First-principles data

[DFT-PBEsol] CoO₂Zn (Cm, #8) (remark: doubtful): density of states within about 0.4 eV of the Fermi level = 0.351 states/eV per atom
[hybrid DFT (HSE06)] Ge₂Se₃Sn (C2/m, #12) (remark: doubtful: the step to a band edge, which was taken from another method's bands, may not hold here): calculated band gap = 0.00 eV
[LAK] CrF₂ (P2₁/c, #14), ε = +2.25% along [100], all other strain components zero: calculated band gap = 1.60 eV
[PW91] Ni5Ge3 (C2/c), at 10 GPa: volume = 12.0 Å³/atom
[DFT-PBE] C3Si (P63mc): formation energy = 0.43 eV/atom
[DFT-PBEsol] L12-ordered AgAu₃: volume = 16.9 Å³/atom
[HSE06@PBE] colquiriite AlCaF₆Li: calculated band gap = 10.16 eV [lab value: optical gap = 10.7 eV (optical absorption edge)]
[rev-vdW-DF2] FeTe₂Zn (P-4m2, #115), +3.6% [110] uniaxial strain: magnetic moment = 0.00 μB/atom
[DFT-PBEsol] Hg₂PbSSe₂ (P-3m1, #164): volume = 23.6 Å³/atom
[DFT (r2SCAN)] GeSi₁₃ (R3, #146): formation energy = 0.00 eV/atom
[GFN1-xTB (tight binding)] AlIn₅N₆ (Cm, #8), +1.5% [100] uniaxial strain: volume = 16.6 Å³/atom
[HSE06@PBE] 3R-MoSe₂ (R3m, #160), -3% equibiaxial strain in (0001): calculated band gap = 1.28 eV [lab value: MoSe2 (3-layer polytype, R3m): optical gap = 1.4 eV (nanostructure, 2 layers, 4 K, photoluminescence)]
[DFT-PBEsol] Br₂Cl₃Cs₂IPb₂ (Pmm2, #25), -1% equibiaxial strain in (001): electron effective mass = 0.27 m_e
[DFT-PBE] AlLuO₃ (R-3c, #167): volume = 10.2 Å³/atom
[DFT-PBEsol] rock salt InN (Fm-3m, #225): lattice constant a = 4.640 Å, density = 8.563 g/cm³, mean distance to the nearest neighbour = 2.320 Å [lab value: InN (wurtzite, P63mc): density = 6810 kg/m³ (300 K)]
[MACE-MPA-0 (machine-learned potential)] ordered Sn₀.₇₅Ge₀.₂₅ (C2/c, #15): volume = 26.1 Å³/atom
[DFT-PBE] ordered W₀.₅Mo₀.₅Te₂ (Cm, #8), +1.6% [010] uniaxial strain: calculated band gap = 0.78 eV
[DFT-PBE] CuMgO₆Zn₄ (P3m1, #156), -3% equibiaxial strain in (0001): largest spin moment on one atom = 0.322 μB, energy relative to the unstrained cell = 15.02 meV/atom, mean in-plane stress, positive in tension = -6.424 GPa
[AM05] HgN₂Si (P3m1, #156), at p = 5 GPa (remark: doubtful): density of states within about 0.2 eV of the Fermi level = 0.081 states/eV per atom
[DFT (r2SCAN)] cubic SrHfO3 (Pm-3m): electron effective mass = 0.48 m_e
[DFT-PBE] Fe₃GeOS₄ (P-6m2, #187), -1.2% equibiaxial strain in (0001): lattice constant a = 6.954 Å, lattice constant c = 3.628 Å, density = 4.202 g/cm³, mean distance to the nearest neighbour = 2.253 Å, shortest distance from S to its first shell of neighbours = 2.272 Å, longest distance from S to its first shell of neighbours = 2.462 Å
[PET-OMat-S (machine-learned potential)] CuCo2AuSn2 (P-3m1) (remark: without LO-TO splitting): highest zone-center phonon = 212 cm-1
[DFT-PBEsol] CGaSc₃ (Pm-3m, #221): formation energy = -0.71 eV/atom
[GLLB-SC] GeSeSn₂Te₂ (P3m1, #156): hole mass (harmonic mean over directions) = 0.088 m_e
[vdW-DF-cx] D022 HfAl3 (I4/mmm): density of states within about 0.2 eV of the Fermi level = 0.320 states/eV per atom, mean Fermi velocity = 6.439 10⁵ m/s
[DFT (r2SCAN)] calcite-type BO₃V: largest spin moment on one atom = 1.910 μB
[r2SCAN+rVV10] Cl₆S (Im-3m, #229): volume = 25.3 Å³/atom
[DFT-PBE] GaNi₆Sn (P-6m2, #187), +2.4% equibiaxial strain in (0001) (remark: doubtful): density of states within about 0.2 eV of the Fermi level = 0.795 states/eV per atom
[DFT (r2SCAN)] MgO₆PbSc₂ (Imm2, #44): hole mass (harmonic mean over directions) = 1.208 m_e
[DFT-PBE] zinc blende BN, +2% equibiaxial strain in (001): density = 3.354 g/cm³, mean distance to the nearest neighbour = 1.586 Å, shortest distance from B to its first shell of neighbours = 1.586 Å, longest distance from B to its first shell of neighbours = 1.586 Å, strain normal to the (001) plane = -0.879 % [lab value: unstrained BN (zincblende, F-43m): density = 3.45 g/cm³ (298 K)]
[DFT-PBEsol] α-CuInSe₂, +0.75% equibiaxial strain in (001): energy relative to the unstrained cell = 0.506 meV/atom, mean in-plane stress, positive in tension = 0.453 GPa
[DFT-PBEsol] F₃Hg₃N (Pm-3m, #221): density of states within about 0.2 eV of the Fermi level = 0.115 states/eV per atom